First-principles data

Task: estimate the r2SCAN meta-GGA result for BaPtH₄ (C2/c, monoclinic).
Answer: formation energy -0.7 eV per atom

Task: estimate the r2SCAN meta-GGA result for ordered K₀.₅Na₀.₂₅Li₀.₂₅O (C2, monoclinic).
Answer: formation energy -1.2 eV per atom

Q: What does r²SCAN+U give for Mn₃O₅ (P2/m, monoclinic)?
A: The formation energy is -1.9 eV per atom.

Q: What does PBE0 give for Ca₄Zr₃Sb₂F₃₀ (C2/m, monoclinic)?
A: The formation energy is -3.5 eV per atom.

Task: estimate the r²SCAN+rVV10 result for CsFeSe₂ (C2/m, monoclinic).
Answer: formation energy -1.0 eV per atom

Task: estimate the r2SCAN meta-GGA result for K₂SnGe₂O₇ (C2/c, monoclinic).
Answer: formation energy -1.9 eV per atom

Task: estimate the r2SCAN meta-GGA result for Cs₂TeSe₄ (Cmcm, orthorhombic).
Answer: formation energy -0.8 eV per atom

Task: estimate the r²SCAN+U result for CsNiAsO₄ (R-3, rhombohedral).
Answer: formation energy -1.7 eV per atom

Q: What does r²SCAN+rVV10 give for Cs₃FeSe₃ (C2/m, monoclinic)?
A: The formation energy is -1.2 eV per atom.

Q: What does r2SCAN meta-GGA give for LaGa2 (P6/mmm)?
A: The formation energy is -0.8 eV per atom.
In the lab, LaGa2 (P6/mmm) shows a formation enthalpy of -207 kJ/mol (298.15 K, liquid gallium solution calorimetry).

Task: estimate the r2SCAN meta-GGA result for V₂N₃ (Pnma, orthorhombic).
Answer: formation energy -0.8 eV per atom

Task: estimate the DFT (PBE) result for α-LaB₃O₆ (no spin).
Answer: formation energy -2.8 eV per atom